First-principles data

Within PET-MAD-S 1.6+D3(BJ) (machine-learned potential), C<sub>4</sub>F<sub>12</sub>P<sub>2</sub> [P-1, no. 2] (at 0.5 GPa) is found to have a volume of 12.6 Å³ per atom.

full-Heusler Co<sub>2</sub>MnGe (+0.8% uniaxial strain along [111]) was studied in LAK, where its density of states within about 0.2 eV of the Fermi level equals 0.367 states/eV per atom, its mean Fermi velocity equals 5.183 10⁵ m/s, its spin polarisation near the Fermi level equals 37.54 % and its largest spin moment on one atom equals 3.304 μB. As measured, unstrained Co2MnGe (L21, Fm-3m) has an ordered moment of 3.6 μB (for Mn).

Within HSE, the potassium lanthanum barium fluoride KLaBaF<sub>6</sub> [P3, no. 143] is found to have a lowest optical phonon at the zone centre (negative if imaginary) of 29.56 cm⁻¹.

Within HSE, ordered Mg<sub>0.5</sub>Cd<sub>0.5</sub>Se [P-4m2, no. 115] is found to have a lattice constant a of 4.285 Å, a lattice constant c of 12.05 Å, a density of 4.423 g/cm³ and a mean distance to the nearest neighbour of 2.609 Å.

Within HSE, Cd3Sc3As3SeS2 [Cm] is found to have a calculated band gap of 2.28 eV.

Within GGA-PBEsol, W<sub>3</sub>Ni<sub>2</sub> intermetallic [C2/m, no. 12] is found to have a mean distance from the W site to its first shell of neighbours of 2.754 Å.

Within SOGGA, CdAg<sub>2</sub>SiSe<sub>3</sub>Te [Cm, no. 8] is found to have a volume of 25.9 Å³ per atom.

MoRu<sub>2</sub>Co intermetallic [P4/mmm, no. 123] (on the lattice of TaRu2Co) was studied in TM, where its net magnetic moment equals 0.06 μB per atom.

gallium mononitride [R3m, no. 160] (+1.6% biaxial strain in the (0001) plane, other dimensions held) was studied in HSE, where its calculated smallest direct gap equals 2.795 eV. In the lab, unstrained GaN (wurtzite, P63mc) shows a band gap of 3.4 eV (at Γ).

Within CHGNet 0.3.0 (machine-learned potential), stannite copper manganese tin selenide [I-42m, no. 121] (+2% biaxial strain in the (001) plane) (remark: without LO-TO splitting) is found to have a highest zone-center phonon frequency of 171 cm⁻¹.

MnAlGe [Pnma] (on the lattice of MnAlSi) was studied in PET-OMat-S (machine-learned potential), where its lowest optical phonon at the zone centre (negative if imaginary) equals 135.8 cm⁻¹.

Within GFN1-xTB (tight binding), NiAs-type AlAs [P63/mmc] (+1.2% biaxial strain in the (0001) plane) (remark: doubtful: it relaxed to a cell whose proportions differ from the given one's by over 8%) is found to have a lowest optical phonon at the zone centre (negative if imaginary) of 117.6 cm⁻¹.

Within HLE17, Bi<sub>2</sub>OS<sub>2</sub> [P4/nmm, no. 129] is found to have a calculated band gap of 1.40 eV. In the lab, it shows an optical gap of 0.99 eV (from a Tauc plot that assumes a direct transition, at an unstated temperature, by diffuse reflectance, on a powder).

Within GGA-PBEsol, the lithium scandium niobium oxide LiSc<sub>2</sub>NbO<sub>6</sub> [R3, no. 146] (remark: doubtful) is found to have a hole mass (harmonic mean over directions) of 3.531 m_e.

AlIn<sub>2</sub>AsSb<sub>2</sub> [Imm2, no. 44] was studied in HSE, where its calculated band gap equals 0.62 eV.

Within GGA-PBEsol, ordered Rb<sub>0.75</sub>Li<sub>0.25</sub>I<sub>2</sub> [Cm, no. 8] (remark: doubtful) is found to have a hole mass (harmonic mean over directions) of 0.517 m_e.

Within PBEsol on HSE06 bands+SOC, ordered In<sub>0.5</sub>Ga<sub>0.5</sub>S [R3m, no. 160] is found to have a hole mobility at 300 K (in the basal plane) of 19.25 cm²/(V s), a hole mobility at 300 K (along c) of 156.9 cm²/(V s), a hole mobility at 300 K (in the strained plane, on average) of 19.25 cm²/(V s) and a hole mobility at 300 K (normal to the strained plane) of 156.9 cm²/(V s).

Within PET-MAD-S 1.6+D3(BJ) (machine-learned potential), ordered AlP<sub>0.5</sub>As<sub>0.5</sub> [P-4m2, no. 115] (at 1 GPa) is found to have a mean lattice thermal conductivity at 300 K of 70.39 W/(m K), a lattice thermal conductivity across the c axis at 300 K of 74.94 W/(m K), a lattice thermal conductivity along the c axis at 300 K of 61.28 W/(m K) and a mean lattice thermal conductivity at 300 K with a single isotope of each element of 70.39 W/(m K).

Within optB88-vdW, ZrTaRu<sub>2</sub> intermetallic [P4/mmm, no. 123] is found to have a density of states within about 0.2 eV of the Fermi level of 0.875 states/eV per atom and a mean Fermi velocity of 3.231 10⁵ m/s.

MoSiC<sub>2</sub> [P3m1, no. 156] was studied in DFT-LDA, where its formation energy equals 0.18 eV per atom.

the zirconium titanium hafnium nitride ZrTiHfN<sub>3</sub> [Imm2, no. 44] (on the lattice of ZrTiNbN3) was studied in GGA-PBEsol, where its resistivity at 300 K equals 15.4 μΩ cm.

Within WC, Ba2CrVSO5 [I4mm] (on the lattice of Ba2CrNbSO5) is found to have a net magnetic moment of 0.30 μB per atom.

Within HSE, A15 Cr<sub>3</sub>Ge (-3% biaxial strain in the (111) plane) is found to have a density of states within about 0.2 eV of the Fermi level of 0.529 states/eV per atom, an energy relative to the unstrained cell of 34.08 meV/atom and a mean in-plane stress, positive in tension of -16.54 GPa.

Hf2ZnN [R-3m] was studied in r²SCAN, where its lowest optical phonon at the zone centre (negative if imaginary) equals 114.3 cm⁻¹.